Simulation summary

WC predicts that ScPt2Ag (P4/mmm) has a N(E) within ~0.2 eV of EF of 0.166 states/eV per atom and an average vF of 5.104 10⁵ m/s.
SevenNet-0+D3(BJ) (machine-learned potential) gives Ga6Te2Se3S (P3m1) a K0 of 27 GPa.
HSE06+D3(BJ) predicts that Sc2Si4O11 (P-1) has a computed band gap of 6.00 eV.
LAK predicts that Zr2Pt2GaAl (P-6m2) (applied [1-100]–[0001] shear of +6.75%) has a computed band gap of 0.00 eV.
AM05 gives SrAg4 (I4/mmm) (under biaxial strain of +1.6% in the (100) plane) a N(E) within ~0.2 eV of EF of 0.366 states/eV per atom, an E_strain of 0.720 meV per atom and a ⟨σ∥⟩ (tension positive) of 0.286 GPa.
r2SCAN meta-GGA gives MgPd4Zn2Ga (Cmmm) (at p = 16 GPa) a N(E) within ~0.4 eV of EF of 0.270 states/eV per atom.
AM05 gives In6Ag2Ga (P-3m1) (remark: doubtful: it includes the strain energy of another functional's geometry) a ΔEf of 0.05 eV per atom.
HSE06 hybrid DFT predicts that Hf4MoS8Te2 (P3m1) has a N(E) within ~0.4 eV of EF of 0.253 states/eV per atom.
GGA-PBEsol predicts that Sc3ZrAu2 (P4/mmm) has a ΔEf of -0.56 eV per atom.
HSE06 hybrid DFT predicts that Y2CrMoCSi2 (Cm) has a N(E) within ~0.2 eV of EF of 0.184 states/eV per atom.
HSE06+D3 gives C16H8F6O6S2 (P-1) (at p = 1.5 GPa) a computed Eg (direct) of 2.590 eV.
TPSS predicts that MgZr2ScRu2 (I4/mmm) (remark: doubtful: it includes the strain energy of another functional's geometry) has a ΔEf of -0.42 eV per atom.
MACE-MPA-0 (machine-learned potential) gives WMo2CrC4 (Amm2) a volume per atom of 9.9 Å³/atom.
HSE06+D3(BJ) gives HfSnS2Se2 (Cm) (remark: doubtful) a computed band gap of 0.42 eV.
r2SCAN+D3(BJ) predicts that K2Ti4O9 (C2/m) (at p = 4 GPa) has a reciprocal of the direction-averaged inverse hole effective mass of 5.139 m₀.
r2SCAN meta-GGA gives Ga2AlN2P (P3m1) (at 15 GPa) a N(E) within ~0.2 eV of EF of 0.090 states/eV per atom.
r2SCAN meta-GGA gives Hf3Ru3GeSi2 (P-62m) a ΔEf of -0.89 eV per atom.
In experiments on CdTiO3 (Pnma), the band gap is 2.8 eV (powder, diffuse reflectance). HSE06 hybrid DFT predicts that ferroelectric perovskite CdTiO3 (Pna21) has a computed band gap of 3.82 eV.
PET-OMat-S (machine-learned potential) predicts that Hf2Mn2N (Cmmm) has a ΔEf of -0.68 eV per atom.
r2SCAN meta-GGA gives RbHg2InTe4 (I222) a conduction-band effective mass of 0.26 m₀.
HSE06 hybrid DFT gives SiSn (P63mc) a computed band gap of 0.94 eV.
r2SCAN+rVV10 predicts that CrSiO3 (Pmma) (spins parallel) has a volume per atom of 11.9 Å³/atom.
SevenNet-l3i5 (machine-learned potential) predicts that Fe10InSn (C2/m) has a softest optical mode frequency at q = 0 (negative if unstable) of 42.54 cm^-1.
r2SCAN+D3(BJ) predicts that OsAs6O12 (R-3) has a N(E) within ~0.4 eV of EF of 0.158 states/eV per atom, a spin polarization ratio near the Fermi energy of 96.15 % and a maximum local spin moment of 1.420 Bohr magnetons.
DFT-LDA predicts that TiMoNiAl5 (Pmm2) has a volume per atom of 14.1 Å³/atom.
GGA-PBEsol predicts that CaAuAl4Ge2 (R-3m) has a N(E) within ~0.2 eV of EF of 0.165 states/eV per atom.
PET-MAD-S 1.6 (machine-learned potential) predicts that PdZrF6 (R-3) has a volume per atom of 14.8 Å³/atom.
GGA-PBEsol predicts that InNbP2O8 (C2/m) (at 3 GPa) has a volume per atom of 14.0 Å³/atom.
r2SCAN meta-GGA predicts that an atomically thin sheet of NbWTe4 (in-plane uniaxial ε = +2%, ⊥ shortest lattice translation, other dimensions kept constant) has a N(E) within ~0.2 eV of EF of 0.589 states/eV per atom, an E_strain of 3.219 meV per atom and an in-plane uniaxial stress (+ tensile, − compressive) of 1.543 N/m.
HSE03 gives Ag5Cu3 (I4mm) a volume per atom of 15.7 Å³/atom.
r2SCAN+rVV10 gives SrCuSb (P63/mmc) (cell parameters taken from CaCuSb) a N(E) within ~0.2 eV of EF of 0.054 states/eV per atom.
DD-r2SCANH gives C14H12O8S4 (P-1) a computed band gap of 2.77 eV.